Simulation summary

Ni₂CoPtB₂ (Fmm2) was studied in PET-OMat-S (machine-learned potential), where its volume equals 9.7 Å3/atom.
Within SevenNet-0 (machine-learned potential), TaGe (I4̄m2) is found to have a volume of 18.0 Å3/atom.
Within r²SCAN, TaScO₄ (Cmc2₁) (uniaxial strain ε = -1.5% along [010]) is found to have a calculated bandgap of 4.24 eV.
Within PBEsol, Ba3Mg2Bi3 (P-4m2) (at 6 GPa) is found to have a calculated bandgap of 0.00 eV.
Within bond-order (force field), ordered Cd₀.₅Zn₀.₅Te (P3m1) (uniaxial strain ε = +1.5% along [112̄0]) is found to have a volume of 30.9 Å3/atom.
As measured, unstrained SiC (phase not stated) has an electronic permittivity of 6.52 (300 K). 10H-SiC (P3m1) (biaxial ε∥ = +3.6%, (0001) plane) was studied in r²SCAN, where its average high-frequency dielectric constant equals 6.810.
NbZrC (P2/m) (at the lattice parameters of TaNbC) was studied in LDA, where its average DOS within approximately ±0.2 eV of the Fermi level equals 0.694 states/eV per atom.
When ZrN (Fm-3m) is measured, the volume is 11.99 Å³/atom (diffraction). Within PBEsol, ZrN (P6̄m2) is found to have a volume of 12.1 Å3/atom.
Within PBEsol, RuHfBa₂O₆ (P4/mmm) (remark: not the ground state) is found to have an average DOS within approximately ±0.2 eV of the Fermi level of 0.392 states/eV per atom, a spin polarization near the Fermi level of 7.54 % and a maximum site-projected spin moment of 0.934 μB.
As measured, Fe3Ge (Pm-3m) has an ordered moment of 2.2 μB (for Fe, by magnetisation measurements). L12 Fe₃Ge was studied in PBE, where its elastic constant C12 equals 155.4 GPa, its elastic constant C44 equals 107.4 GPa, its maximum site-projected spin moment equals 2.176 μB, its Poisson's ratio from the Hill-averaged bulk and shear moduli equals 0.329, its polycrystalline longitudinal sound velocity equals 5.727 km s⁻¹ and its polycrystalline transverse sound velocity equals 2.893 km s⁻¹.
Within HSE06@PBE, SnC (P6₃mc) is found to have a calculated bandgap of 1.39 eV.
Within PET-MAD-S 1.6 (machine-learned potential), ordered Sc₀.₇₅Al₀.₂₅N (I4/mmm) (biaxial ε∥ = +1%, (001) plane) is found to have a volume of 10.8 Å3/atom.